Computed values

Compound, Symmetry, System, Method, Lattice constant a [Å], Unit-cell parameter c [Å], Calculated density [g/cm³], Average nearest-neighbour interatomic distance [Å], Shortest center-to-vertex distance in the K coordination polyhedron [Å], Longest K–neighbour distance in the first coordination sphere [Å], lab value
BiK3As6Se12, P-3, +1% uniaxial strain parallel to [1-100], r²SCAN, 9.913, 7.855, 4.306, 2.561, 3.298, 4.146, "unstrained BiK3As6Se12 (P-3): a = 9.748, c = 7.652 Å (single crystal)"